Simulation summary

* TiNiSi₂ in Pmn2₁, +1.6% isotropic strain within the (001) plane: PBE DOS near E_F (about ±0.2 eV) 0.380 states/eV per atom
* iridium in Im3̄m: MACE-MPA-0 (machine-learned potential) E − E_fcc 619.5 meV per atom
* LiAgF₂ in P4/mmm: SevenNet-0 (machine-learned potential) enthalpy of formation -1.8 eV/atom
* L12 Ag₃In, +1.5% isotropic strain within the (110) plane: PBEsol DOS near E_F (about ±0.2 eV) 0.291 states/eV per atom, average electron speed at the Fermi level 12.24 10⁵ m/s, strain energy per atom 4.205 meV per atom, mean in-plane normal stress in the tension-positive convention 2.429 GPa
* CuSn3O4 in Fmm2: PW91 calculated band-gap energy 0.4 eV
* L12 Fe₃Ga: PBEsol DOS near E_F (about ±0.2 eV) 0.517 states/eV per atom, average electron speed at the Fermi level 2.614 10⁵ m/s, spin polarization near the Fermi level -10.69 %, highest spin magnetic moment among all atomic sites 2.303 μB [measured: Fe3Ga (Fm-3m): ordered moment 2.18 μB (for Fe, 298 K, site D)]
* Zr₄Al₂CO in P312: PBEsol enthalpy of formation -1.2 eV/atom
* tetragonal zirconium(IV) oxide: PET-OMat-S+D3(BJ) (machine-learned potential) volume 11 Å³/atom [measured: volume 11.16 Å³/atom (diffraction)]
* rutile nickelous fluoride in P4₂/mnm, +2.4% isotropic strain within the (001) plane: PET-OMat-S (machine-learned potential) strain energy per atom 6.755 meV per atom, mean in-plane normal stress in the tension-positive convention 3.767 GPa
* As₂Te₂S in R3m: PBE+D3(BJ) (remark: doubtful: the gap is so narrow that the bands may be inverted) effective mass of electrons 0.07 m₀
* TiPt₃Si₄ in Pm: PBEsol DOS near E_F (about ±0.2 eV) 0.555 states/eV per atom
* La₄CuCoO₈ in Cmmm: r2SCAN highest spin magnetic moment among all atomic sites 2.530 μB